With HSE, we obtain for chalcopyrite BeGeAs2 a calculated minimum direct band gap of 1.69 eV, a calculated band gap with SOC of 1.17 eV, a mass density of 4.87 g/cc and an energy above the convex hull of competing phases of -63 meV/atom. With HSE, we obtain for Ca2CdAs2 (Cmc2_1, No. 36) a calculated minimum direct band gap of 1.63 eV. Measurements on it find a band gap of 1.0 eV (UV/vis absorption). Calculations on Li2ZnSnS4 (Pc) with HSE yield a calculated minimum direct band gap of 3.36 eV and a calculated band gap with SOC of 3.35 eV. Experiment gives it a band gap of 2.87 eV (powder, diffuse reflectance). With HSE, we obtain for YAG (YAG) a calculated minimum direct band gap of 6.26 eV and a calculated band gap with SOC of 6.24 eV. In the lab, it shows an optical gap of 6.2 eV (garnet, approximate, ultraviolet absorption) and a band gap of 6.5 eV (garnet, 298 K). Calculations on BiSnSe2Br (C2/m, No. 12) with HSE yield a calculated minimum direct band gap of 1.02 eV and a calculated band gap with SOC of 0.23 eV. With HSE, we obtain for rocksalt barium polonide a calculated minimum direct band gap of 2.54 eV. With HSE, we obtain for BiAsSe3 (R3m, No. 160) a calculated minimum direct band gap of 0.57 eV and a calculated band gap with SOC of 0.27 eV. Calculations on AgPtPS2 (P21/c) with HSE yield a calculated minimum direct band gap of 2.73 eV, a calculated band gap with SOC of 2.39 eV, a mass density of 6.43 g/cc and an energy above the convex hull of competing phases of 19 meV/atom. Calculations on Ca3Fe3N5 (P-1) with r²SCAN yield a calculated minimum direct band gap of 0.90 eV. Calculations on MgRu2O6 (P-31m) with HSE yield a calculated minimum direct band gap of 2.00 eV. With HSE, we obtain for BaW2TeO9 (P21) a calculated minimum direct band gap of 4.77 eV and a calculated band gap with SOC of 4.55 eV. With HSEsol, we obtain for Mg3SeS2 (P-3m1, No. 164) a calculated minimum direct band gap of 3.91 eV, a mass density of 3.30 g/cc and an energy above the convex hull of competing phases of 11 meV/atom. Calculations on K2Bi8Se13 (C2/m, No. 12) with HSE yield a calculated minimum direct band gap of 1.47 eV. In experiments on K2Bi8Se13 (β, P21/m), the optical gap is 0.54 eV (approximate value, optical). Calculations on Na3AsSe3 (P213) with HSE yield a calculated minimum direct band gap of 2.88 eV. With r²SCANh, we obtain for Ba4VN4 (P-1, No. 2) a calculated minimum direct band gap of 0.58 eV, a calculated band gap with SOC of 0.49 eV, a mass density of 5.33 g/cc and an energy above the convex hull of competing phases of 27 meV/atom. Calculations on Zn(C4H6N2)(HPO3) (P2_1/c, No. 14) with HSE yield a calculated minimum direct band gap of 5.71 eV. Calculations on GdTiO3Cl (C2/m) with r²SCAN+U yield a calculated minimum direct band gap of 3.86 eV. With HSE, we obtain for Cu2Al2Se3S (C2) a calculated minimum direct band gap of 2.46 eV, a mass density of 4.43 g/cc and an energy above the convex hull of competing phases of 5 meV/atom. Calculations on Na2Sn4O9 (P-3c1, No. 165) with HSE yield a calculated minimum direct band gap of 3.46 eV. Calculations on CoO2 (C2/m) with r²SCAN+U yield a calculated minimum direct band gap of 1.18 eV. With HSE, we obtain for BaFeF5 (P212121) a calculated minimum direct band gap of 5.09 eV and a calculated band gap with SOC of 5.07 eV. With HSE, we obtain for LaSiTe3 (P2_1/c, No. 14) a calculated minimum direct band gap of 2.23 eV and a calculated band gap with SOC of 1.79 eV. Calculations on GaS2 (P-1, No. 2) with HSE yield a calculated minimum direct band gap of 2.20 eV and a calculated band gap with SOC of 2.16 eV. Calculations on Ba2CaMoO6 (Fm-3m, No. 225) with HSE yield a calculated minimum direct band gap of 3.53 eV.